First-principles data

1. orthorhombic Cs2CuNbTe4 (Fddd): r2SCAN computed band gap 1.4 eV
2. rhombohedral CaMgSn2S4 (R-3m): HSE06 computed band gap 1.5 eV
3. cubic Ba3Au2Al2O5 (I2_13): G0W0 with spin-orbit coupling computed band gap 3.3 eV
4. tetragonal BeCO3 (P4_122): HSE06 computed band gap 8.1 eV
5. trigonal ordered Ge0.75Si0.25H (P3m1): HSE06 computed band gap 2.1 eV
6. NiAs-type MgSe (P63/mmc): r²SCAN+rVV10 computed band gap 3.1 eV; vs observed: MgSe (zinc blende, F-43m): band gap 4.05 eV (300 K)
7. defect chalcopyrite CdAl2S4 (I-4): HSE06 computed band gap 4.0 eV; vs observed: optical gap 3.94 eV (assuming a direct transition, at 85 K, from optical transmittance and reflectance, on a single crystal)
8. triclinic Si16BC14N (P1): HSE06 computed band gap 1.2 eV
9. monoclinic Mo9TcGe2B4 (Cm), ISPIN = 1: r2SCAN computed band gap 0.0 eV
10. hexagonal NaPd3Tl5 (P6/mmm): r2SCAN computed band gap 0.0 eV
11. monoclinic KTlGa2Te3 (C2/m): DD-r²SCANH with spin-orbit coupling computed band gap 1.1 eV
12. orthorhombic La2BiO2 (Cmcm): r²SCAN+rVV10 computed band gap 0.0 eV
13. spinel Zn2SiO4: r2SCAN computed band gap 3.3 eV; vs observed: Zn2SiO4 (willemite, R-3): band gap 5.4 eV
14. trigonal K2Na5F (P-3m1): r2SCAN computed band gap 0.0 eV
15. (As2)(S6)2(As4O6)2 (R-3m): evGW0 computed band gap 4.3 eV
16. orthorhombic AgAu4I5 (C222_1): HSEsol computed band gap 2.9 eV